Q: What does r2SCAN meta-GGA give for D022 VNi₃?
A: The formation energy is -0.22 eV per atom.

Q: What does r2SCAN meta-GGA give for cubic ThIn₃ (No. 221)?
A: The formation energy is -0.46 eV per atom.

Q: What does r2SCAN+rVV10 give for Ge4SiSe6 (Cc)?
A: The formation energy is -0.18 eV per atom.

Task: estimate the rev-vdW-DF2 result for Pd2PtAg (R-3m).
Answer: formation energy -0.03 eV per atom

Q: What does r2SCAN meta-GGA give for tetragonal ordered MgTe₀.₇₅Se₀.₂₅ (No. 115)?
A: The formation energy is -1.15 eV per atom.

Task: estimate the r2SCAN+rVV10 result for rhombohedral Dy₄Se₃ (No. 166).
Answer: formation energy -1.72 eV per atom

Task: estimate the r2SCAN+rVV10 result for orthorhombic K₂SnTe₂ (No. 36).
Answer: formation energy -0.88 eV per atom

Task: estimate the HSE06 hybrid DFT result for pyrochlore cadmium pyrotantalate.
Answer: formation energy -2.33 eV per atom

Q: What does r2SCAN+D4 give for rhombohedral ZnAl (No. 166)?
A: The formation energy is 0.02 eV per atom.

Q: What does r2SCAN meta-GGA give for orthorhombic Ca₅NbN₅ (No. 57)?
A: The formation energy is -1.27 eV per atom.

Task: estimate the r2SCAN meta-GGA result for orthorhombic CsErZnTe₃ (No. 63).
Answer: formation energy -1.31 eV per atom

Task: estimate the r2SCAN meta-GGA result for orthorhombic Ni₅SnAs₂ (No. 71).
Answer: formation energy -0.22 eV per atom

Task: estimate the r2SCAN meta-GGA result for monoclinic Y₅Os₂O₁₂ (No. 12).
Answer: formation energy -2.98 eV per atom

Q: What does r2SCAN meta-GGA give for hexagonal Sr₃WN₃ (No. 176)?
A: The formation energy is -0.97 eV per atom.

Task: estimate the r2SCAN meta-GGA result for monoclinic BaTi(PO₄)₂ (No. 12).
Answer: formation energy -2.97 eV per atom

Q: What does r2SCAN+rVV10 give for Zn3MnS4 (P3m1)?
A: The formation energy is -0.99 eV per atom.

Q: What does r2SCAN+rVV10 give for TaNi4Al3 (P4/mmm)?
A: The formation energy is -0.53 eV per atom.

Task: estimate the r2SCAN meta-GGA result for C-type GaP3O9 (Cc).
Answer: formation energy -2.29 eV per atom

Q: What does r2SCAN meta-GGA give for orthorhombic ScOsSi (No. 62) (non-spin-polarized)?
A: The formation energy is -0.83 eV per atom.

Q: What does r2SCAN+U+rVV10 give for trigonal ScCrBr₆ (No. 163)?
A: The formation energy is -1.46 eV per atom.

Q: What does r2SCAN meta-GGA give for MnP-type PtGe (Pnma)?
A: The formation energy is -0.47 eV per atom.
In experiments on it, the formation enthalpy is -90.79 kJ/mol (direct synthesis calorimetry).

Q: What does r2SCAN meta-GGA give for hexagonal TiV₂GaC₂ (No. 194)?
A: The formation energy is -0.73 eV per atom.

Q: What does r2SCAN meta-GGA give for trigonal ScCrTeO₆ (No. 163)?
A: The formation energy is -2.27 eV per atom.

Task: estimate the r2SCAN meta-GGA result for orthorhombic ordered Mg₀.₈Hg₀.₂S (No. 36).
Answer: formation energy -1.36 eV per atom